r²SCAN+rVV10 predicts that C1 Hg1 Ta2 in P6_3/mmc, hexagonal has a formation energy from the elements of -0.43 eV atom⁻¹.
Our DFT code (r²SCAN) gives Cu2O grown at 860 °C (anion share 1) with Li at a doping level of 10^16.1 cm⁻³ an acceptor ionization energy EA of 0.145 eV and a log10 of the compensating charge concentration in cm⁻³ of 15.97.
Our DFT code (r²SCAN) predicts that Li- and Bi-doped ZnO (N_Li = 10^20 cm⁻³, N_Bi = 10^16 cm⁻³, T_growth = 1300 °C, anion share = 1) has a Fermi level at 300 K of 0.0654 eV, a common logarithm of the solubility per cubic centimeter of 21.14 and a μ − μ_sat of -0.419 eV.
r2SCAN predicts that Au3 K1 Sn3 in Pmmn, orthorhombic has a magnetic moment per atom of 0.00 μB per atom.
an optimally tuned hybrid predicts that Cl3 Na7 O2 in I4/mmm, tetragonal has a calculated band gap of 5.24 eV.
Our DFT code (r²SCAN) predicts that GaSb with 40% AlSb, doped with 10^19.35 cm⁻³ Ge, grown at 695 °C with anion share 0 and 10^−4 bar of hydrogen, annealed at 350 °C (remark: in holes, at the solubility limit) has a log10 of the doping limit per cubic centimeter of 20.58.
r²SCAN+rVV10 predicts that Br3 Cs1 Pd1 in P2_1/c, monoclinic has an average volume per atom of 33.5 A^3/atom.
r2SCAN predicts that Pt3Sb in Pm-3m has a magnetic moment per atom of 0.00 μB per atom.
r²SCAN+rVV10 gives Hf1 Pb1 Pd1 in Amm2, orthorhombic an average volume per atom of 21.7 A^3/atom.
HSE06, with the vacuum from r²SCAN+rVV10 predicts that a (100) slab of MoO2Br2 (molybdenum dibromide dioxide) in Cc, monoclinic has an ionization energy (HSE06) of 7.64 eV and an E_vac − E_CBM (HSE06, most stable face) of 5.45 eV.
r2SCAN gives K2 O4 Zn3 in C2/c, monoclinic a magnetic moment per atom of 0.00 μB per atom.
VASP (PBEsol, Makov-Payne) predicts that fourfold-coordinated N adjacent to Nb and Si in HfO2 at Δμ(O) = −3 eV (remark: Fermi level 2 eV below the conduction edge) has a ΔEf of 1.36 eV.
r²SCAN+rVV10 gives InF3 (indium fluoride) in R-3c, rhombohedral (remark: or more) an interband spacing to the next-higher band at the electron band edge of 5.00 eV and a minimum CB to CB+1 separation ΔE_min around the CBM of 5.00 eV.
PBEsol gives Nb1 Rh1 Sb1 in Pnma, orthorhombic a magnetic moment per atom of 0.00 μB per atom.
PBEsol gives Ga3InSb4 under −0.8% strain an energy of formation from the binary constituents of 13.3 meV/atom.
VASP (HSE06 on PBE+U geometries) predicts that 8-nm-thick Al2Ga17In17N36 containing Ca–P pairs has a trap level above the valence band edge of 0.8378 eV, an electron capture barrier of 0.145 eV, a log10 of the Shockley–Read–Hall lifetime of -8.06 s and an IQE (1000 A/cm²) of 36.5 %.
PBE gives H6 K1 Rb1 Si2 in R-3m, rhombohedral a magnetic moment per atom of 0.00 μB per atom.
r2SCAN predicts that Cu2MnIn in Fm-3m has an average volume per atom of 14.7 A^3/atom. In experiments on Cu2MnIn (Fm-3m), the volume is 14.80 Å³/atom (diffraction).
RPBE predicts that a (111)-oriented Ga6 Th1 U1 surface in Fm-3m, cubic has a hydrogen adsorption energy calculated with the RPBE functional of -0.09 eV.
PBE hop and exchange barriers with kinetic Monte Carlo gives Pd deposited on Rh(100) at 410 K and 0.05 ML/s an atoms exchanged into the seed of 0.0 %.
PBEsol predicts that Au4 Ge4 La3 in Immm, orthorhombic has a magnetic moment per atom of 0.00 μB per atom.
r2SCAN predicts that B1 Si1 W1 in Cmcm, orthorhombic has an average volume per atom of 11.0 A^3/atom.
r²SCAN+rVV10 gives Na3 Ta1 Te4 in P-43m, cubic an average volume per atom of 52.0 A^3/atom.
r2SCAN gives Lu1 Mg2 in P4/nmm, tetragonal (remark: the magnetic order is undecided) a magnetic moment per atom of 0.10 μB per atom.
r2SCAN gives Ge1 Ti3 in I-4, tetragonal (remark: the magnetic order is undecided) a magnetic moment per atom of 0.00 μB per atom.
RPBE predicts that Rh3Cu/Rh(111) at 170 °C has a mean d-band energy of -1.66 eV and a minimum exchange energy with the second layer of 0.30 eV.
r²SCAN+rVV10 predicts that Cu1 Na1 Te1 in P4/nmm, tetragonal has a crystal density of 5.37 g cm⁻³, an E_compound − E_competing phases of 30 meV/atom and a cohesive energy Ec of 3.16 eV atom⁻¹.
HSE06 predicts that Ba2Cu2ThTe5 in C2/m has a calculated minimum direct band gap of 0.89 eV.
Our DFT code (r²SCAN) predicts that a crystal of WS2 with tantalum doping of 10^20.6 per cm³, thermally annealed at 425 °C following 1000 °C growth at anion share 0.75 under hydrogen at 10^−3.5 bar (remark: hydrogen from H2 or its compound with the anion, whichever gives it the lower chemical potential; in holes, at the solubility limit) has a log10 of the doping limit per cubic centimeter of 20.76.
PBE predicts that Bi4 K3 Te8 in P-3m1, trigonal (compare: mixture) has a V_atom (PBE) of 37.47 A^3/atom and a ΔEf (PBE) of -0.498 eV atom⁻¹.
r2SCAN gives half-Heusler LiAlSi a magnetic moment per atom of 0.00 μB per atom.
r²SCAN+rVV10 predicts that Rb2SiCl6 in Fm-3m has an average volume per atom of 25.6 A^3/atom.